Compound; Space group; Theory; λ; expt.
YIrP; I4_1md, #109; linear response in PBEsol; 0.84; -
Li5La3; P4/mmm, #123; linear response in PBEsol; 0.92; -
Tl3Cu2Se3; P4mm, #99; linear response in PBEsol; 0.24; -
D019 Ti3Ga; P63/mmc; linear response in PBEsol; 0.24; -
BaInSn3; I4mm, #107; linear response in PBEsol; 0.72; -
Ba2AgO2Cl2; I4/mmm; linear response in r2SCAN; 0.28; -
LuRu2Si2; I4/mmm; linear response in r2SCAN; 0.32; -
Ti3NbAu2C2; P3m1; linear response in PBEsol; 0.56; -
ZrAlSi; Cmcm; linear response in r2SCAN; 0.44; -
Li2ScIn; Fm-3m, #225; linear response in PBEsol; 0.11; -
PtCuAl2; Fm-3m, #225; linear response in r2SCAN; 0.39; -
ZrSiS; P4/nmm, #129; linear response in r2SCAN; 0.11; -
LaIrP; I41md; linear response in PBEsol; 0.86; electron–phonon coupling constant = 0.67 (by McMillan's formula, review quoting the group's 2014 measurements)
BaPtIn2; Cmcm; linear response in PBEsol; 0.34; -
MgAl3; Pm-3m; linear response in r2SCAN; 0.39; -
Zr4RhAs; I422, #97; linear response in PBEsol; 0.53; -
RaAcIrPt; P3m1; linear response in PBEsol; 0.18; -
Cu2P; Fm-3m; linear response in r2SCAN; 0.30; -
SrHg; Pm-3m, #221; linear response in PBEsol; 0.36; -
YZrAs2; R-3m, #166; linear response in PBEsol; 0.41; -
Y3ScS2; P4mm, #99; linear response in PBEsol; 0.39; -
HfPb2; P6_222, #180; linear response in PBEsol; 0.47; -
HfSiTe; P4/nmm, #129; linear response in PBEsol; 0.17; -
LaAl; Cmcm; linear response in PBEsol; 0.28; -